Computed values

At the HSE06 level, CsRb2Ir3Se6 in Cm shows a formation energy of -0.76 eV per atom. According to r2SCAN+D4, NaSrAlH6 in F-43m (+1.5% shear, axes [001] and [110]) has a low-frequency dielectric constant of 10.7. At the PBEsol level, InAl2N3 in I-4m2 (+3% strain along the [110] axis, no transverse cell relaxation) shows a strain energy of 8.158 meV/atom and a σ (uniaxial, tension positive) of 7.418 GPa. At the PBEsol level, ordered Sn0.5Ge0.5O2 in I-4m2 (under 5 GPa) (remark: doubtful: two programs disagree under PBEsol) shows an orientation-averaged phonon thermal conductivity at room temperature of 10.71 W/(m·K), a κL along the c axis at room temperature of 9.003 W/(m·K) and an average lattice thermal conductivity of the isotopically pure crystal at room temperature of 10.83 W/(m·K). At the HSE06 level, BaSrIn in F-43m shows a DOS within ~0.2 eV of EF of 1.352 states/eV per atom, an avg. Fermi velocity vF of 2.017 10⁵ m/s, a polycrystalline shear modulus in the Voigt-Reuss-Hill approximation of 7.14 GPa, a Young's modulus (Voigt–Reuss–Hill average) of 18.86 GPa, a C11 of 32.86 GPa and a C12 of 9.80 GPa. At the r²SCAN level, nickel in Pm-3n shows a min. optical phonon freq. at Γ (imag. as negative) of 113.0 1/cm. At the optB88-vdW level, rock-salt strontium monosulfide in Fm-3m shows an atomic volume of 27.5 Å^3/atom. When it is measured, the volume is 27.14 Å³/atom (diffraction). At the HISS level, Hf5ZrO6 in P-6 (+3% shear strain between [1-100] and [0001]) (remark: doubtful) shows a calculated minimum direct band gap of 0.298 eV. At the HSE06 level, Ga3SbNAs3 in Pmm2 shows an atomic volume of 21.5 Å^3/atom. According to HSE06, ZnSiF6 in R-3 has a formation energy of -3.01 eV per atom. According to HSE06, SrCdO2 in R-3m has a calculated electronic band gap of 3.16 eV. At the rVV10 level, CsHI2 in C2/c (remark: without LO-TO splitting) shows a highest Γ-point phonon frequency of 750 1/cm.